## KInP (C2/m, No. 12), neutral indium vacancy, simulation box of 36 atoms
HSE06 results
remark: doubtful: the moment doesn't fit the electron count, so bands are partly filled on this k-mesh
computed largest gap near EF: 0.638 eV
computed energy gap between occupied and unoccupied states: 0.000 eV
net μ_spin per cell: 0.501 μ_B
maximum site-projected spin moment: 0.143 μ_B

## LiBa₂ReN₄ (P2₁/m, No. 11), lutetium on the barium site (4-fold site), 1 out of 8
HSE06 results
computed largest gap near EF: 2.656 eV
computed energy gap between occupied and unoccupied states: 0.000 eV

## Ga₂Al₃As₃Sb₂ (Imm2, No. 44)
PBE0 results
computed largest gap near EF: 2.004 eV
computed energy gap between occupied and unoccupied states: 2.004 eV

## Zn₅S₂Se₃ (Cm, No. 8)
HSE06 results
computed largest gap near EF: 2.644 eV
computed energy gap between occupied and unoccupied states: 2.644 eV
measured: ZnS0.4Se0.6 (alloy, F-43m): band gap = 2.83 eV (film, optical transmittance)

## CsSrF3 (Pm-3m), Ba substituting for Sr, 1 in 8
HSE06 results
computed largest gap near EF: 7.842 eV
computed energy gap between occupied and unoccupied states: 7.842 eV

## In₃Ga₄AlSb₈ (Pm, No. 6), neutral indium-on-gallium antisite (site 4 of 4), simulation box of 32 atoms
HSE06 results
computed largest gap near EF: 0.452 eV
computed energy gap between occupied and unoccupied states: 0.452 eV

## In₃Al₅P₈ (R3m, No. 160), silicon on the phosphorus site (site 1 of 8), 1 out of 24
HSE06 results
computed largest gap near EF: 1.207 eV
computed energy gap between occupied and unoccupied states: 0.000 eV

## Y2VPO8 (I-4m2), Sb substituting for P, 1 in 4
HSE06 results
computed largest gap near EF: 4.821 eV
computed energy gap between occupied and unoccupied states: 4.821 eV

## Cs2Al2P2O9 (P-1)
HSE06 results
computed largest gap near EF: 6.687 eV
computed energy gap between occupied and unoccupied states: 6.687 eV

## Ga₄P₃As (R3m, No. 160), silicon on the gallium site (site 6 of 8), 1 out of 24
PBEsol results
remark: doubtful
computed largest gap near EF: 0.633 eV
measured: GaP0.75As0.25 (alloy, F-43m): band gap = 2.12 eV (300 K, indirect, single-crystal epitaxial film, optical measurement)

## hexagonal tungsten trioxide (P6₃/mcm, No. 193)
HSE06 results
computed largest gap near EF: 2.377 eV
computed energy gap between occupied and unoccupied states: 2.377 eV
measured: WO3 (P21/c): band gap = 2.75 eV

## Ga₂TeSe (P-1, No. 2), cadmium on the gallium site (site 3 of 4), 1 out of 16
B3LYP results
remark: doubtful
computed largest gap near EF: 0.351 eV
computed energy gap between occupied and unoccupied states: 0.000 eV
net μ_spin per cell: 0.500 μ_B
maximum site-projected spin moment: 0.061 μ_B
measured: GaTe0.5Se0.5 (alloy, monoclinic, C2/m): band gap = 1.8 eV (nanostructure, photoluminescence)

## Cd₅OS₄ (I-4m2, No. 119), tellurium on the sulfur site (site 2 of 2), 1 out of 12
DD-r2SCANH results
computed largest gap near EF: 1.987 eV
computed energy gap between occupied and unoccupied states: 1.987 eV

## Mg₂Pb₅S₅Se₂ (Cm, No. 8), chlorine on the sulfur site (site 5 of 5), 1 out of 15
HSE06 results
computed largest gap near EF: 0.206 eV
computed energy gap between occupied and unoccupied states: 0.000 eV

## indium niobate (InNbO₄) (P2/c, No. 13), selenium on the oxygen site (next to 1 Nb), 1 out of 16
PBEsol results
computed largest gap near EF: 2.331 eV
computed energy gap between occupied and unoccupied states: 2.331 eV

## In₅GaSe₄S₂ (P3m1, No. 156)
DD-r2SCANH results
computed largest gap near EF: 1.603 eV
computed energy gap between occupied and unoccupied states: 1.603 eV

## Ca₃MgO₄ (Pmmm, No. 47), lithium on the magnesium site, 1 out of 4
HSE06 results
remark: doubtful: the run may have ended in a false, metastable or unconverged electronic or spin state
computed largest gap near EF: 5.687 eV
computed energy gap between occupied and unoccupied states: 0.000 eV
net μ_spin per cell: 0.250 μ_B
maximum site-projected spin moment: 0.087 μ_B

## magnesium orthosilicate (Mg₂SiO₄) (P-3m1, No. 164)
r2SCAN results
computed largest gap near EF: 5.642 eV
computed energy gap between occupied and unoccupied states: 5.642 eV
measured: Mg2SiO4 (forsterite, Pnma): band gap = 8.8 eV

## sodium hexatitanate (Na₂Ti₆O₁₃) (P-1, No. 2), antimony on the titanium site (site 2 of 3), 1 out of 12
r2SCAN results
computed largest gap near EF: 3.434 eV
computed energy gap between occupied and unoccupied states: 0.000 eV
measured: undoped Na2Ti6O13 (C2/m): band gap = 3.5 eV (powder)

## CaScCuS₃ (Cmcm, No. 63), strontium on the scandium site, 1 out of 6
HSE06 results
computed largest gap near EF: 1.900 eV
computed energy gap between occupied and unoccupied states: 0.000 eV

## NbVO₅ (Pnma, No. 62), gallium on the vanadium site, 1 out of 4
HISS results
remark: doubtful
computed largest gap near EF: 2.113 eV
net μ_spin per cell: 2 μ_B

## TiPdPb (F-43m, No. 216), aluminum on the lead site, 1 out of 8
r2SCAN+rVV10 results
remark: doubtful
computed largest gap near EF: 0.464 eV

## Ga2AlAs3 (R3)
LDA results
computed largest gap near EF: 0.569 eV
computed energy gap between occupied and unoccupied states: 0.569 eV

## ZrTiS₄ (C2/m, No. 12)
HSE06+D3(BJ) results
computed largest gap near EF: 1.083 eV
computed energy gap between occupied and unoccupied states: 1.083 eV

## WAlO₄ (C2/m, No. 12), zinc on the aluminum site, 25% Zn-doped
HSE06 results
computed largest gap near EF: 0.923 eV
computed energy gap between occupied and unoccupied states: 0.000 eV

## Sb₂AsS₂ (C2/m, No. 12), manganese on the antimony site (3-fold site), 1 out of 12
HSE06+D3 results
computed largest gap near EF: 0.355 eV
computed energy gap between occupied and unoccupied states: 0.355 eV
net μ_spin per cell: 4 μ_B
maximum site-projected spin moment: 4.347 μ_B

## zinc telluride (ZnTe), iridium on the zinc site, 1 out of 16
HSE06 results
computed largest gap near EF: 1.112 eV
computed energy gap between occupied and unoccupied states: 1.112 eV
net μ_spin per cell: 3 μ_B
maximum site-projected spin moment: 1.566 μ_B
measured: undoped ZnTe (F-43m): band gap = 2.26 eV (bulk)

## chalcopyrite copper gallium sulfide (I-42d, No. 122)
r2SCAN+D3(BJ) results
computed largest gap near EF: 1.338 eV
computed energy gap between occupied and unoccupied states: 1.338 eV
measured: band gap = 2.44 eV (chalcopyrite)

## γ-Si3N4 (Fd-3m), Rh substituting for Si (4-fold site), 16.7% Rh
DD-RSH-CAM results
computed largest gap near EF: 1.507 eV
computed energy gap between occupied and unoccupied states: 0.000 eV
net μ_spin per cell: 1 μ_B
maximum site-projected spin moment: 1.035 μ_B
measured: undoped Si3N4 (cubic spinel, Fd-3m): band gap = 4.8 eV (powder, soft X-ray absorption and emission spectroscopy)

## Pb6S5Se (P-3m1), neutral S vacancy (site 1 of 3), 36-atom cell
r2SCAN results
computed largest gap near EF: 0.390 eV
computed energy gap between occupied and unoccupied states: 0.390 eV

## Cs₂PoAt₆ (Fm-3m, No. 225), tellurium on the polonium site, 1 out of 4
LDA results
computed largest gap near EF: 0.324 eV
computed energy gap between occupied and unoccupied states: 0.324 eV

## nickel diselenite (NiSe₂O₅) (C2/c, No. 15), gallium on the nickel site, 1 out of 4
HSE06 results
computed largest gap near EF: 3.127 eV
computed energy gap between occupied and unoccupied states: 0.710 eV
net μ_spin per cell: 1 μ_B
maximum site-projected spin moment: 1.777 μ_B